First-principles data

DFT-r2SCAN gives AuSn2 (space group Pa-3) a mean atomic volume of 25 Å^3/atom. In the lab, AuSn2 (Pbca) shows a volume of 23.72 Å³/atom (diffraction).

DFT-r2SCAN predicts that ErNb₄C₅ (space group R3̄m, rhombohedral) has a mean atomic volume of 12 Å^3/atom.

r²SCAN+rVV10 gives cubic Li3Bi (space group Fm-3m) a calculated E_gap of 0.7 eV. Experimentally, it has a band gap of 0.7 eV (thermal gap).

PBEsol, at 300 K with vibrations gives LuCuSi (space group P6₃mc, hexagonal) an atomic volume at room temperature with phonon contributions (PBEsol) of 16.85 Å^3/atom. When LuCuSi (P63/mmc) is measured, the volume is 17.33 Å³/atom (diffraction).

r²SCAN with the coupling to phonons predicts that Ca₂CuH₆ (space group I4/mmm, tetragonal) has a r2SCAN Sommerfeld coefficient of 3.70 mJ/(mol K²).

DFT-r2SCAN gives AlB2-type CaGa₂ a hyperbolic bandwidth of 0.00 eV, a chroma C* of 21, a CIELAB lightness of 77, an a* value of -1, a yellowness (b*) of 21 and a lowest principal plasma energy of 4.34 eV.

DFT-r2SCAN predicts that LiYPd2As2 (space group P-3m1) has a crystal density of 7.31 g cm⁻³ and an electronic DOS g(EF) of 0.40 per eV per atom.

DFT-r2SCAN predicts that BaRh₂Al₉ (space group P6/mmm, hexagonal) has a crystal density of 4.24 g cm⁻³, an E_compound − E_competing phases of -24 meV/atom, a cohesive energy Ec of 4.38 eV per atom and an electronic DOS g(EF) of 0.13 per eV per atom.

r²SCAN+D4 gives CuC₄N₃ (space group P2₁, monoclinic) an E_form of 0.5 eV per atom.

DFT-r2SCAN gives arsenic trifluoride (space group Pna2₁, orthorhombic) a largest squared coupling factor of the longitudinal thickness mode of 21.4 %, an e33,max of 0.44 C/m², a maximum effective transverse piezoelectric coefficient e31,f of 0.04 C/m², a (e31,f²/ε)_max of 0.1 GPa, a hydrostatic piezoelectric charge coefficient of 20.9 pC/N and a minimum principal piezoelectric strain coefficient for a field along the polar axis of -0.1 pC/N.

r²SCAN+rVV10 predicts that germylene (space group Pnma, orthorhombic) has a mean atomic volume of 14 Å^3/atom.

DFT-r2SCAN gives LiCuO (space group I4/mmm, tetragonal) a bulk modulus B of 80 GPa.

DFT-PBEsol predicts that Na₃HgTl (space group R3m, rhombohedral) has an intrinsic resistivity at 300 K of 35 μΩ cm.

DFT-HSE06 predicts that Li4CuCl5 (space group C2/c) has a calculated E_gap of 3.5 eV.

DFT-r2SCAN predicts that Pd₂AuCdTl₂ (space group Cmmm, orthorhombic) (no spin) has a mean atomic volume of 22 Å^3/atom.

r²SCAN+rVV10 predicts that Cs₃Pt₂AuGe₂ (space group Cmcm, orthorhombic) has a magnetization M of 0.0 μB/atom.